First-principles data

When BaCaBeN2 (space group Cmcm) is calculated with HSE, the formation energy from the elements is -0.75 eV/atom.
We ran r2SCAN+SOC on Ta2GeP (space group Pc, #7) and found that its volume per atom is 16.7 Å³/atom.
We ran rev-vdW-DF2 on CaMg5Ge2O2 (space group Imm2, #44) (remark: doubtful: it includes the strain energy of another functional's geometry) and found that its formation energy from the elements is -1.26 eV/atom.
We ran AM05 on Ga4As2BiP (space group I-4, #82) (+0.8% biaxial strain in the (110) plane) and found that its calculated bandgap energy is 0.00 eV.
When AlB2P3 (space group P3m1, #156) (at 12 GPa) is calculated with SOGGA, the volume per atom is 12.8 Å³/atom.
We ran GGA-PBEsol on Na2MgI4 (space group I4/mmm, #139) and found that its lowest zone-center optical phonon frequency (negative if imaginary) is -65.50 cm^-1, its average high-frequency dielectric constant is 3.646, its directionally averaged long-wavelength refractive index is 1.909 and its refractive index difference n_e − n_o is -0.029.
We ran GGA-PBEsol on SrInF5 (space group P-1, #2) and found that its density ρ is 4.477 g/cm^3, its average nearest-neighbor distance is 2.153 Å, its a-axis lattice constant is 3.440 Å, its unit cell dimension b is 4.528 Å, its cell length c is 7.608 Å and its ⟨d_NN⟩ (In site, 4-fold coordination) is 2.091 Å.
We ran GGA-PBEsol on HgBe3S2Se2 (space group Pmm2) (remark: without LO-TO splitting) and found that its highest Γ-point phonon frequency is 594 cm^-1.
We ran r²SCAN on YCrSi (space group P4/nmm) (remark: not the ground state; doubtful; without LO-TO splitting) and found that its highest Γ-point phonon frequency is 387 cm^-1.
When orthorhombic SrCuO2 is calculated with BLYP, the calculated bandgap energy is 0.00 eV. Experiment gives it a band gap of 1.42 eV (single crystal, 300 K, polarized absorption).
We ran GFN1-xTB (tight binding) on InGa3P4 (space group P3m1) (-3.6% biaxial strain in the (10-10) plane) and found that its strain energy E_s is 28.50 meV atom⁻¹ and its average in-plane stress (tensile positive) is -5.651 GPa.
We ran r2SCAN+D3(BJ) on LaH2I (space group P-3m1, #164) and found that its lowest zone-center optical phonon frequency (negative if imaginary) is 35.57 cm^-1.
We ran LDA on La2AlSi2 (space group Immm) and found that its formation energy from the elements is -0.65 eV/atom.
We ran HSE on TiAg (space group Pmma, #51) (+1.2% biaxial strain in the (010) plane) and found that its lowest zone-center optical phonon frequency (negative if imaginary) is 83.64 cm^-1.
We ran GGA-PBEsol on NiGa2S4 (space group I-4, #82) and found that its electronic DOS in a window of about ±0.2 eV centered on the Fermi energy is 0.567 states/eV per atom, its spin polarization around the Fermi energy is -80.31 % and its maximum site-projected spin moment is 1.106 Bohr magnetons.
We ran r²SCAN on LaFe2SiP (space group I4mm, #107) (remark: without LO-TO splitting) and found that its highest Γ-point phonon frequency is 425 cm^-1.
We ran GGA-PBEsol on Ga2AlN3 (space group P3m1) (+3% uniaxial strain along [0001]) and found that its strain energy E_s is 11.02 meV atom⁻¹ and its uniaxial stress (+ tensile, − compressive) is 10.99 GPa.
When Pd2AlGa (space group P4/mmm) is calculated with HSE12, the calculated bandgap energy is 0.00 eV.
When Ni2VPO7 (space group Cm) is calculated with PBEsol+SOC, the maximum site-projected spin moment is 1.564 Bohr magnetons and the highest atom-resolved orbital moment m_L in absolute value is 0.177 Bohr magnetons.
We ran r²SCAN on Pb2Hg2ZnS5 (space group I-4m2, #119) and found that its volume per atom is 27.8 Å³/atom.
When Pd4AuCu (space group P4/mmm, #123) is calculated with GGA-PBEsol, the compression modulus is 194 GPa.
We ran r²SCAN on Li2ScBS4 (space group I-4, #82) and found that its directional harmonic mean hole mass ⟨1/m_h*⟩⁻¹ is 2.188 m_0.
When MgGa2Se2Te2 (space group C2, #5) (+1% biaxial strain in the (100) plane) is calculated with r²SCAN, the strain energy E_s is 0.926 meV atom⁻¹ and the average in-plane stress (tensile positive) is 0.501 GPa.
We ran GGA-PBEsol on ZnLuGaSe2STe (space group P1, #1) and found that its directional harmonic mean hole mass ⟨1/m_h*⟩⁻¹ is 0.404 m_0, its G_VRH is 11.75 GPa, its E_Hill is 31.32 GPa, its ν (Hill average) is 0.333 and its longitudinal wave speed c_L in a polycrystal is 2.871 km s⁻¹.
We ran rVV10 on Sn2O3 (space group R-3) (-1.2% biaxial strain in the (0001) plane) (remark: without LO-TO splitting) and found that its highest Γ-point phonon frequency is 600 cm^-1.
We ran GGA-PBEsol on Sr5CaMg2Ag4 (space group I4/mmm, #139) and found that its electronic DOS in a window of about ±0.4 eV centered on the Fermi energy is 0.765 states/eV per atom, its G_VRH is 13.45 GPa, its E_Hill is 34.84 GPa, its elastic tensor component C11 is 49.88 GPa, its elastic tensor component C12 is 16.21 GPa and its elastic tensor component C13 is 22.58 GPa.
We ran LDA on AuIn3 (space group Pmm2, #25) and found that its calculated bandgap energy is 0.00 eV.
We ran mBEEF on LiTiZnGa (space group Pmmm, #47) (on the lattice of MgTiZnGa) and found that its electronic DOS in a window of about ±0.2 eV centered on the Fermi energy is 0.572 states/eV per atom and its mean Fermi velocity ⟨v_F⟩ is 3.870 10⁵ m/s.
We ran r²SCAN on YCuTeS (space group Cm, #8) (remark: doubtful) and found that its low-frequency dielectric constant is 15.9.
When InP (space group P-6m2, #187) is calculated with r²SCAN, the electronic DOS in a window of about ±0.2 eV centered on the Fermi energy is 0.459 states/eV per atom, the mean Fermi velocity ⟨v_F⟩ is 8.620 10⁵ m/s and the energy relative to zinc blende is 487.8 meV atom⁻¹.
When RbMg3ZnPAs2 (space group Pmm2, #25) is calculated with HSE, the calculated bandgap energy is 1.81 eV.
When La2Sn3SiSb2 (space group Fmmm, #69) is calculated with GGA-PBEsol, the volume per atom is 25.5 Å³/atom.